compound & symmetry & case & method & remark & result & experiment \\
\hline
BaZn₂SiSn & I4mm, tetragonal & - & SevenNet-0 (machine-learned potential) & - & lowest optical phonon at the zone centre (negative if imaginary) 27.45 cm⁻¹ & - \\
Al4GaP4As & Imm2 & - & DFT (PBEsol) & - & volume 20.9 Å³ per atom & - \\
Au₂Al₂Se₃S & Pm, monoclinic & - & HSE06+D3 & - & volume 25.3 Å³ per atom & - \\
PbHg2ZnS4 & Pmm2 & - & TASK & doubtful & hole mass (harmonic mean over directions) 0.791 m_e & - \\
WC-type WN & - & - & SCAN & - & volume 10.0 Å³ per atom & volume = 10.23 Å³/atom (diffraction) \\
Ba₃LaO₄ & C2/m, monoclinic & - & hybrid DFT (HSE06) & - & formation energy -2.65 eV per atom & - \\
SrSnSSe & P4/mmm & on the lattice of SrPbSSe & PET-OMat-S (machine-learned potential) & without LO-TO splitting & highest zone-center phonon frequency 183 cm⁻¹ & - \\
KNa₂Au₃SbAs & R3m, rhombohedral & - & SG4 & - & shear modulus (Hill average) 15.83 GPa; Young's modulus (Hill average) 40.75 GPa; highest zone-centre vibration of the computed cell 225.5 cm⁻¹; energy of mixing from KNa2Au3As2 and KNa2Au3Sb2 in the R-3m structure 3.878 meV/atom; Poisson's ratio (Hill average) 0.287; longitudinal speed of sound in a polycrystal 2.676 km/s & - \\
Ni5GeAl & P4/mmm & - & AM05 & - & volume 11.9 Å³ per atom & - \\
Ta₂Mo₃C₂N₃ & P3m1, trigonal & - & SevenNet-l3i5 (machine-learned potential) & - & lowest optical phonon at the zone centre (negative if imaginary) 62.92 cm⁻¹ & - \\
AgCuGa₂O₄ & P6̄m2, hexagonal & - & DFT (PBEsol) & - & calculated smallest direct gap 1.098 eV & - \\
InAl₂PAs₂ & Immm, orthorhombic & - & PET-OMat-S (machine-learned potential) & - & formation energy -0.14 eV per atom & - \\
CuInTe2 & I-42d & - & PET-OMat-S (machine-learned potential) & - & mean lattice thermal conductivity at 300 K 6.036 W/(m K); lattice thermal conductivity across the c axis at 300 K 6.106 W/(m K); lattice thermal conductivity along the c axis at 300 K 5.896 W/(m K); mean lattice thermal conductivity at 300 K with a single isotope of each element 6.101 W/(m K) & thermal conductivity = 5.5 W/(m K) (polycrystal, 300 K), thermal conductivity = 4.4 W/(m K) (polycrystal, 98% dense, 300 K, absolute steady-state method) \\
NaBe₄P₃ & R3̄m, rhombohedral & - & DFT (PBEsol) & - & lowest optical phonon at the zone centre (negative if imaginary) 102.5 cm⁻¹; mean lattice thermal conductivity at 300 K 8.254 W/(m K); lattice thermal conductivity across the c axis at 300 K 10.77 W/(m K); lattice thermal conductivity along the c axis at 300 K 3.232 W/(m K); mean lattice thermal conductivity at 300 K with a single isotope of each element 8.254 W/(m K) & - \\
BeZn₃TeS₃ & Cm, monoclinic & - & DFT (PBEsol) & - & bulk modulus 73 GPa & - \\
Na5LiO6 & Cm & - & MACE-MPA-0 (machine-learned potential) & - & volume 13.5 Å³ per atom & - \\
SrN₃Br & P2₁/m, monoclinic & - & r2SCAN+D3(BJ) & doubtful & hole mass (harmonic mean over directions) 1.166 m_e & - \\
NbSe & P6₃/mmc, hexagonal & - & PET-MAD-S 1.6 (machine-learned potential) & - & lowest optical phonon at the zone centre (negative if imaginary) 128.9 cm⁻¹ & - \\
Ga₄BNP₄ & R3m, rhombohedral & - & DFT (PBEsol) & - & formation energy -0.21 eV per atom & - \\
NaLi2H3I2ClBr3 & P1 & - & DFT (r2SCAN) & - & mean electron effective mass 0.54 electron masses & - \\
MgH₂CdO₂Cl₂ & P3m1, trigonal & - & DFT (r2SCAN) & - & calculated smallest direct gap 3.726 eV & - \\
SnS & Pnma, orthorhombic & +2.4% [001] uniaxial strain & DFT (r2SCAN) & doubtful: it relaxed to a cell whose proportions differ from the given one's by over 8% & energy relative to the unstrained cell 0.638 meV/atom; uniaxial stress, positive in tension 0.355 GPa & - \\
Ra₂YSbO₆ & Immm, orthorhombic & constrained to the Ra₂YBiO₆ lattice & DFT (PBEsol) & - & calculated smallest direct gap 3.048 eV & - \\
Al5N2P2Sb & R3m & +2.25% uniaxial strain along [11-20], other dimensions held & r2SCAN+SOC & doubtful & density of states within about 0.2 eV of the Fermi level 0.155 states/eV per atom & - \\
CoSi & Pnma & -1.2% biaxial strain in the (001) plane & DFT (PBEsol) & - & volume 11.1 Å³ per atom & - \\
SrInF₆ & Fm3̄m, cubic & constrained to the CaInF₆ lattice & DFT (LDA) & - & lowest optical phonon at the zone centre (negative if imaginary) -102.4 cm⁻¹ & - \\
WVC₂ & P31m, trigonal & - & DFT (LDA) & - & density of states within about 0.4 eV of the Fermi level 0.388 states/eV per atom & - \\
Cs₂NbO₃F & I4mm, tetragonal & - & vdW-DF3-opt1 & - & volume 17.9 Å³ per atom & - \\
NbRuCu2 & P4/mmm & on the lattice of NbRuIr2 & DFT (PBEsol) & - & density of states within about 0.2 eV of the Fermi level 0.713 states/eV per atom; mean Fermi velocity 3.409 10⁵ m/s; Drude plasma energy (mean over directions) 4.439 eV; Drude plasma energy (in the basal plane) 4.950 eV; Drude plasma energy (along c) 3.179 eV; resistivity times mean free path, ρλ (mean over directions) 10.74 10⁻¹⁶ Ω m² & - \\
Mg₂CdZnTe₄ & Pmm2, orthorhombic & shear strain of +3.38% between the [010] and [100] directions & evGW0@r2SCAN & - & calculated smallest direct gap 2.798 eV & - \\
Rb₂Na₂TiTe₄ & C222, orthorhombic & - & DFT (r2SCAN) & - & volume 41.5 Å³ per atom & - \\
Pb₄GeTe₅ & I4/mmm, tetragonal & - & DFT (r2SCAN) & - & mean electron effective mass 1.07 electron masses & - \\